First-principles data

Ti-Ta-V compound Ti₄TaV in #12, (010) slab
functional: r²SCAN
surface energy: 2.08 J/m2

dittmarite-type KMnPO₄·H₂O, (110) slab
functional: r²SCAN+U+rVV10
surface energy: 0.58 J/m2

ordered Bi₂Te₁.₅S₁.₅ in #160, start: r²SCAN
functional: GW (G₀W₀@r²SCAN)
computed band gap: 0.78 eV
measured: Bi2Te1.5S1.5 (alloy, R-3m): band gap = 0.2 eV (ARPES at 10-80 K)

CdSe in Fm-3m
functional: r²SCAN+rVV10
formation energy: -0.67 eV/atom
measured: CdSe (P63mc): formation enthalpy = -144 kJ/mol (at 298 K, from vapour pressures and emf measurements)

Cu₃Pd₁₃S₇ (copper palladium sulfide) in #160, (415̄0) slab
functional: RPBE
surface energy: 0.71 J/m2

Ca₂Cd₃Se₅ (calcium cadmium selenide) in #119
functional: HSE06
computed least direct gap: 2.31 eV

Li₂Zn₂W₂O₉ (lithium zinc tungsten oxide) in #165
functional: r²SCAN
share of the equilibrium shape on {0001}: 41.1 %

EuC₂ (europium carbide) in #139
functional: r²SCAN
largest atomic moment: 6.57 μB
magnetisation: 0.00 T
size of the spin polarisation at Fermi level: 0.00 %
lead of parallel spins over the best other order: -7 meV per magnetic atom
measured: saturation moment per atom = 2.333 μB (magnetization)

Y₂Te₅ (yttrium telluride) in #63
functional: r²SCAN+rVV10
barrier to sliding: 3.93 meV/Å²
barrier to sliding, at the harder gap if there are two: 3.93 meV/Å²

YAu₄Si₂ (yttrium gold silicide) in #65, (010) slab
functional: r²SCAN
adsorption energy of whole N2 in r2SCAN: -0.12 eV

In2TeSe4 in I4/m
functional: HSE06
computed band gap: 2.11 eV

Co₃Al₃Si₄ (cobalt aluminum silicide) in #229
functional: PBEsol
magnetic moment: 0.00 μB/atom

Pb₂GeTe₂Se₂ in #11
functional: r²SCAN+rVV10
volume: 29.8 Å³/atom

CdBe₂Se₃ (cadmium beryllium selenide) in #43, point defect As_{Se}
functional: r²SCAN, against HSE06's band edges
defect's deepest level, from the nearer band edge: 0.98 eV
dopant acceptor level above the valence-band top: 0.98 eV

CoIr₁₆Si₁₅ (cobalt iridium silicide) in #8
functional: r²SCAN
formation energy: -0.65 eV/atom

GaTi7O16 in Immm
functional: r²SCANh
density: 4.44 g/cm³
energy above competing phases: 81 meV/atom